Computed values

β-tridymite SiO$_{2}$ (-3% uniaxial strain parallel to [1$\bar{1}$00]) was studied in DFT (PBEsol), where its average volume per atom equals 16.9 Å³ per atom. When unstrained SiO2 (P63/mmc) is measured, the volume is 15.23 Å³/atom (diffraction).

cubic perovskite TiSrO$_{3}$ (+1.6% equibiaxial strain in (001), other strain components zero) was studied in DFT (PBEsol), where its E$_{strain}$ equals 7.820 meV/atom and its mean biaxial stress (tension positive) equals 6.643 GPa.

Cd$_{4}$PbS$_{5}$ in C2/m, no. 12 was studied in r2SCAN meta-GGA, where its average distance from the S site to its 6 nearest neighbors equals 2.780 angstrom.

ScGe$_{2}$SbSe$_{5}$ in P3m1, no. 156 was studied in HSEsol, where its calculated direct band gap equals 0.910 eV.

Within PET-OMat-S (machine-learned potential), wurtzite BAs is found to have an average volume per atom of 14.0 Å³ per atom. Experiment gives BAs (F-43m) a volume of 13.63 Å³/atom (diffraction).

Within GFN1-xTB (tight binding), 4H-Cu in P63/mmc is found to have an average volume per atom of 14.0 Å³ per atom. In experiments on Cu (Fm-3m), the volume is 11.81 Å³/atom (diffraction).

Sc$_{2}$PbB$_{2}$O$_{7}$ in R32, no. 155 (+2% uniaxial strain parallel to [0001]) was studied in PET-OMAD-S (machine-learned potential), where its average volume per atom equals 16.7 Å³ per atom.

Within BLYP, CoIr$_{7}$Hf$_{4}$ in C2/m, no. 12 (remark: doubtful: it includes the strain energy of another functional's geometry) is found to have a formation energy per atom of -0.63 eV atom⁻¹.

PbGe$_{9}$ in Imm2, no. 44 was studied in GFN1-xTB (tight binding), where its average DOS within approximately ±0.2 eV of the Fermi level equals 0.045 states/eV per atom, its VRH shear modulus G equals 29.19 GPa, its VRH-averaged elastic modulus E equals 76.13 GPa, its ν$_{VRH}$ equals 0.304, its polycrystalline longitudinal sound velocity equals 4.321 km/s and its S-wave velocity of the polycrystalline material equals 2.292 km/s.

Within PET-MAD-S 1.6 (machine-learned potential), MoNbCSi in R3m, no. 160 (-2.4% biaxial strain parallel to (11$\bar{2}$0)) is found to have an average volume per atom of 13.2 Å³ per atom.

MoW$_{6}$ in Fmmm, no. 69 (+2% biaxial strain parallel to (010)) was studied in EAM (force field), where its average volume per atom equals 16.2 Å³ per atom.

Within DFT-LDA, InPtCe in P$\bar{6}$2m, no. 189 (+0.5% biaxial strain parallel to (0001)) is found to have a calculated band gap of 0.00 eV. Measurements on unstrained InPtCe (P-62m) find a band gap of 0 eV (a metal, no gap).

VBiS$_{4}$ in P2/m, no. 10 (+3% biaxial strain parallel to (100)) was studied in PBE+D3(BJ), where its longest S bond length in the first coordination shell equals 2.419 angstrom and its ε$_{⊥}$ (normal to the (100) plane) equals -2.367 %.

HfTiS4 in P2/m (+2.25% shear strain between [010] and [001]) was studied in rev-vdW-DF2 (remark: doubtful: the gap is so narrow that the bands may be crossed or inverted), where its calculated band gap equals 0.14 eV.

Within DFT (PBEsol), Ga$_{4}$SeS$_{3}$ in Pm, no. 6 is found to have a static dielectric constant ε$_{0}$ of 11.7.

Within DFT-LDA, MnNa$_{2}$F$_{4}$ in I4/mmm, no. 139 is found to have a largest on-site spin moment of 4.727 Bohr magnetons.

NiO in R$\bar{3}$m, no. 166 (+5.4% [11$\bar{2}$0]/[1$\bar{1}$00] shear strain) was studied in SCAN, where its net magnetization equals 0.00 μB per atom.

Within SevenNet-l3i5+D3(BJ) (machine-learned potential), TiMgO$_{3}$ in P4mm, no. 99 is found to have a formation energy per atom of -2.77 eV atom⁻¹. Experimentally, TiMgO3 (R-3) has a formation enthalpy of -1571.8 kJ/mol (298 K).

2H-TaS$_{2}$ was studied in PBE+D3(BJ), where its formation energy per atom equals -1.19 eV atom⁻¹. Experiment gives it a formation enthalpy of -354 kJ/mol (powder, Kubaschewski's thermochemical tables).

Within DFT-LDA, W2Mo2S5Se3 in Cm (+6.75% shear strain between [001] and [010]) is found to have an average electron effective mass of 0.57 m_e.

AgCrZrS4 in P2/m (on the lattice of AgCrZrSe4) was studied in DFT (PBE), where its mean nearest-neighbour distance equals 2.556 angstrom and its mean radius of the first coordination shell around the sulfur site equals 2.679 angstrom.

ScAsO$_{4}$ in I$\bar{4}$, no. 82 was studied in DFT (PBEsol) (remark: doubtful), where its harmonic average of the effective mass of holes over crystal directions equals 3.419 m_e.

TiSnO$_{2}$S$_{2}$ in Cmmm, no. 65 was studied in DFT (PBEsol) (remark: doubtful), where its harmonic average of the effective mass of holes over crystal directions equals 0.883 m_e.

W$_{3}$Nb$_{2}$C$_{2}$N$_{3}$ in P$\bar{6}$m2, no. 187 (-2% biaxial strain parallel to (0001)) was studied in RPBE, where its average DOS within approximately ±0.2 eV of the Fermi level equals 0.294 states/eV per atom.

Within GFN1-xTB (tight binding), WSi$_{3}$C$_{4}$ in P3m1, no. 156 (remark: doubtful: the cell is unstable against strain in DFT) is found to have a bulk modulus B of 187 GPa.

Within PET-OMat-S (machine-learned potential), wurtzite CdO in P6$_{3}$mc, no. 186 (-1% biaxial strain parallel to (11$\bar{2}$0)) is found to have an average volume per atom of 17.0 Å³ per atom. In experiments on unstrained CdO (Fm-3m), the volume is 12.94 Å³/atom (diffraction).

ReMo$_{3}$S$_{8}$ in P$\bar{6}$m2, no. 187 (at p = 6 GPa) was studied in r²SCAN+D3(BJ)-ATM, where its average DOS within approximately ±0.4 eV of the Fermi level equals 0.237 states/eV per atom.

Within DFT (PBE), Ti$_{2}$Pb$_{2}$P$_{3}$Cl$_{3}$ in P$\bar{6}$m2, no. 187 is found to have a lowest optical phonon frequency at Γ (imaginary shown as negative) of -75.81 1/cm.

Within PBE+U, Mn$_{2}$CoLi$_{5}$O$_{8}$ in C2, no. 5 is found to have a formation energy per atom of -2.06 eV atom⁻¹.

Within PET-OMAD-S (machine-learned potential), AuAlSTe in R3m is found to have an elastic modulus C$_{44}$ of 7.42 GPa.

zinc-blende NbN was studied in RPBE, where its formation energy per atom equals -0.78 eV atom⁻¹. Experimentally, NbN (phase not stated) has a formation enthalpy of -236.4 kJ/mol (298.15 K).

Sn$_{3}$Pb$_{4}$Se$_{7}$ in R3m, no. 160 was studied in r2SCAN meta-GGA (remark: doubtful: it includes the strain energy of another functional's geometry), where its energy relative to the R$\bar{3}$m ordering with 43% unlike pairs equals -0.850 meV/atom.